First-principles data

- Ba3AlP3 (space group Pnma, orthorhombic): DFT-HSE06 calculated band gap 1.12 eV
- Ag2CdSiS4 (space group I-42m, tetragonal): GW (G0W0 from r2SCAN) calculated band gap 2.23 eV; vs measured: Ag2CdSiS4 (Pmn21): band gap 2.56 eV (powder, diffuse reflectance)